Calculated properties

crystal, space group, case, experimental value, method, remark, result
sodium tetrathioarsenate, "I-43m, no. 217", -, -, DFT-PBEsol, doubtful, Poisson's ratio (Hill average) 0.367
hafnium tantalum carbide (Hf3TaC4), "Pm-3m, no. 221", -, -, DFT-PBEsol, -, Poisson's ratio (Hill average) 0.202; longitudinal speed of sound in a polycrystal 6.444 km/s; transverse speed of sound in a polycrystal 3.939 km/s; elastic Debye temperature 568.3 K
gray tin (elemental tin), -, -, "Debye temperature = 210 K (gray, calorimetric, low-temperature limit); Sn (I41/amd): Poisson's ratio = 0.34 (polycrystal, rolled), Vickers hardness = 0.0647 GPa (polycrystal, load 0.49 N, 298 K, Vickers microhardness), transverse speed of sound = 1594 m/s (293 K); Sn (phase not stated): longitudinal speed of sound = 3.32 km/s (bulk (plate) velocity)", DFT-PBEsol, -, Poisson's ratio (Hill average) 0.276; Vickers hardness (empirical estimate) 3.331 GPa; longitudinal speed of sound in a polycrystal 3.555 km/s; transverse speed of sound in a polycrystal 1.977 km/s; elastic Debye temperature 200.5 K
cubic perovskite strontium zirconium trioxide, -, -, SrZrO3 (Pnma): Poisson's ratio = 0.25, DFT-PBEsol, -, Poisson's ratio (Hill average) 0.259; longitudinal speed of sound in a polycrystal 7.373 km/s; transverse speed of sound in a polycrystal 4.205 km/s; elastic Debye temperature 576.0 K
KAgGeF6, F-43m, -, -, PBE+D3(BJ), -, Poisson's ratio (Hill average) 0.385; longitudinal speed of sound in a polycrystal 3.869 km/s; transverse speed of sound in a polycrystal 1.675 km/s; elastic Debye temperature 217.5 K
LuIn3, Pm-3m, -, "Debye temperature = 151 K (AuCu3 type, single crystal, Bloch-Grüneisen fit to resistivity)", DFT-PBEsol, -, Poisson's ratio (Hill average) 0.303; longitudinal speed of sound in a polycrystal 3.305 km/s; transverse speed of sound in a polycrystal 1.756 km/s; elastic Debye temperature 204.9 K
aluminium nitride, "Fm-3m, no. 225", -, "AlN (P63mc): longitudinal speed of sound = 10.72 km/s (typical polycrystalline ceramic, density 3.23 g/cm3), transverse speed of sound = 6.4 km/s (from the single-crystal elastic constants), Debye temperature = 1150 K (298 K); AlN (wurtzite, P63mc): Poisson's ratio = 0.239", DFT-PBE, -, Poisson's ratio (Hill average) 0.168; longitudinal speed of sound in a polycrystal 11.62 km/s; transverse speed of sound in a polycrystal 7.335 km/s; elastic Debye temperature 1179 K
potassium tantalum vanadium oxide (K2TaVO6), "Fm-3m, no. 225", -, -, DFT-PBEsol, -, Poisson's ratio (Hill average) 0.258; longitudinal speed of sound in a polycrystal 7.751 km/s; transverse speed of sound in a polycrystal 4.425 km/s; elastic Debye temperature 644.3 K
NaCl-type yttrium(III) phosphide, -, -, -, DFT-PBE, -, Poisson's ratio (Hill average) 0.218; longitudinal speed of sound in a polycrystal 6.160 km/s; transverse speed of sound in a polycrystal 3.699 km/s; elastic Debye temperature 429.9 K
GeZrO3, Pm-3m, -, -, LAK, -, Poisson's ratio (Hill average) 0.308; longitudinal speed of sound in a polycrystal 7.286 km/s; transverse speed of sound in a polycrystal 3.835 km/s; elastic Debye temperature 526.0 K
NaMgF3, Pm-3m, -, -, PBE+D3(BJ), -, Poisson's ratio (Hill average) 0.249; longitudinal speed of sound in a polycrystal 6.855 km/s; transverse speed of sound in a polycrystal 3.960 km/s; elastic Debye temperature 572.4 K
β-CuPd, -, -, -, DFT (r2SCAN), -, Poisson's ratio (Hill average) 0.369
silver monobromide, "Fm-3m, no. 225", constrained to the AgCl lattice, "unstrained AgBr (NaCl type, Fm-3m): Poisson's ratio = 0.397 (polycrystal, Voigt average from single-crystal elastic constants)", PBE+D3, -, Poisson's ratio (Hill average) 0.421
cinnabar-type cadmium(II) telluride, -, constrained to the HgTe lattice, unstrained CdTe (F-43m): Poisson's ratio = 0.4, DFT-PBE, doubtful, Poisson's ratio (Hill average) 0.299
KBr, Fm-3m, on the lattice of KI, "unstrained KBr (Fm-3m): transverse speed of sound = 1.695 km/s (isotropic speed); unstrained KBr (NaCl structure, Fm-3m): longitudinal speed of sound = 3.032 km/s (polycrystal, derived from elastic constants and density, VRH average); unstrained KBr (rock salt, Fm-3m): Poisson's ratio = 0.283 (298 K, Hill average of single-crystal constants, ultrasonic pulse), Debye temperature = 177 K", DFT-PBE, -, Poisson's ratio (Hill average) 0.137; longitudinal speed of sound in a polycrystal 2.125 km/s; transverse speed of sound in a polycrystal 1.379 km/s; elastic Debye temperature 125.4 K
CoRuAl2 intermetallic, "Fm-3m, no. 225", -, -, DFT (r2SCAN), -, Poisson's ratio (Hill average) 0.244; longitudinal speed of sound in a polycrystal 7.255 km/s; transverse speed of sound in a polycrystal 4.220 km/s; elastic Debye temperature 603.4 K
gallium(III) antimonide, -, -, "Poisson's ratio = 0.3 (sphalerite), Knoop hardness = 448 kgf/mm² (zincblende, 300 K), longitudinal speed of sound = 4.26 km/s (298 K), transverse speed of sound = 2.52 km/s, Debye temperature = 265 K (bulk value)", r²SCAN+D3(BJ), -, Poisson's ratio (Hill average) 0.252; Vickers hardness (empirical estimate) 4.881 GPa; longitudinal speed of sound in a polycrystal 4.176 km/s; transverse speed of sound in a polycrystal 2.403 km/s; elastic Debye temperature 260.4 K
rubidium silver fluoride (RbAgF3), "Pm-3m, no. 221", -, -, DFT (r2SCAN), -, Poisson's ratio (Hill average) 0.362; longitudinal speed of sound in a polycrystal 4.374 km/s; transverse speed of sound in a polycrystal 2.035 km/s; elastic Debye temperature 268.2 K
Li2Ca intermetallic, "Fd-3m, no. 227", -, -, DFT (r2SCAN), -, Poisson's ratio (Hill average) 0.296; longitudinal speed of sound in a polycrystal 4.993 km/s; transverse speed of sound in a polycrystal 2.689 km/s; elastic Debye temperature 292.3 K
L12 PbPt3, -, -, -, DFT-PBEsol, -, Poisson's ratio (Hill average) 0.383; longitudinal speed of sound in a polycrystal 3.757 km/s; transverse speed of sound in a polycrystal 1.639 km/s; elastic Debye temperature 215.0 K
B1 lithium chloride, -, -, "Poisson's ratio = 0.245 (298 K), longitudinal speed of sound = 5.273 km/s (rock salt, 295 K, Hill average of measured single-crystal constants, ultrasonic pulse), transverse speed of sound = 3.058 km/s (NaCl structure, polycrystal, derived from elastic constants and density, VRH average), Debye temperature = 422 K (calorimetric, limit T to 0 K)", DFT-PBEsol, -, Poisson's ratio (Hill average) 0.224; longitudinal speed of sound in a polycrystal 5.556 km/s; transverse speed of sound in a polycrystal 3.313 km/s; elastic Debye temperature 431.5 K
rock-salt zinc monoxide, -, -, "ZnO (P63mc): longitudinal speed of sound = 5.96 km/s (Voigt-Reuss-Hill average of measured elastic constants), transverse speed of sound = 2868 m/s (ceramic, conventionally sintered, extrapolated to zero porosity, ultrasonic velocity); ZnO (wurtzite, P63mc): Poisson's ratio = 0.356 (single crystal, average computed from measured stiffnesses); ZnO (zincite, P63mc): Debye temperature = 410 K (polycrystal, 298 K, from elastic constants, 99% dense)", DFT (LDA), -, Poisson's ratio (Hill average) 0.340; longitudinal speed of sound in a polycrystal 6.527 km/s; transverse speed of sound in a polycrystal 3.216 km/s; elastic Debye temperature 511.4 K
ScAl2 intermetallic, "Fd-3m, no. 227", constrained to the ScCo2 lattice, -, DFT-PBEsol, -, Poisson's ratio (Hill average) 0.255; longitudinal speed of sound in a polycrystal 10.79 km/s; transverse speed of sound in a polycrystal 6.194 km/s; elastic Debye temperature 872.1 K
AlSb, F-43m, -, "Poisson's ratio = 0.33 (zincblende), Knoop hardness = 400 kgf/mm², longitudinal speed of sound = 4.91 km/s, transverse speed of sound = 2.84 km/s, Debye temperature = 292 K", optB88-vdW, -, Poisson's ratio (Hill average) 0.241; Vickers hardness (empirical estimate) 4.570 GPa; longitudinal speed of sound in a polycrystal 4.671 km/s; transverse speed of sound in a polycrystal 2.727 km/s; elastic Debye temperature 288.7 K